compound & space group & system & method & remark & result & lab value \\
\hline
Nb3Ta2CN4 & #187 & selenium-on-nitrogen substitution (Se_N) (next to 3 Nb and 3 Ta), 1/16 substitution & r2SCAN & - & density of states within about 0.4 eV of the Fermi level 0.270 states/eV per atom & - \\
Al2Ag2Sr(100) surface & #139 & 8.7 Å thick film & r2SCAN & doubtful & density of states within about 0.2 eV of the Fermi level 0.603 states/eV per atom & - \\
Ta4HfC5(110) surface & #87 & 10.0 Å thick film & r²SCAN+SOC & - & surface energy 2.70 J/m² & - \\
Ga2In3As3Sb2(100) surface & #44 & 6.5 Å thick film & HISS & - & calculated band gap 0.63 eV & - \\
AlRh5Mg2B2 & #127 & - & PBEsol & - & density of states within about 0.4 eV of the Fermi level 0.282 states/eV per atom; shear modulus (Hill average) 104.0 GPa; Young's modulus (Hill average) 265.5 GPa; elastic constant C11 325.1 GPa; elastic constant C12 136.2 GPa; elastic constant C13 114.8 GPa & - \\
CuLa3SiS7 & #173 & - & r2SCAN & - & lattice constant a 10.36 Å; lattice constant c 5.850 Å & a = 10.323, c = 5.799 Å (single crystal, 100 K, single-crystal X-ray diffraction) \\
Al3Co2Ti(110) surface & #123 & 4.0 Å thick film & r2SCAN & doubtful & spin polarisation near the Fermi level -18.97 % & - \\
Sn2Ta2S7Se & #156 & - & optPBE-vdW & - & density of states within about 0.4 eV of the Fermi level 0.328 states/eV per atom & - \\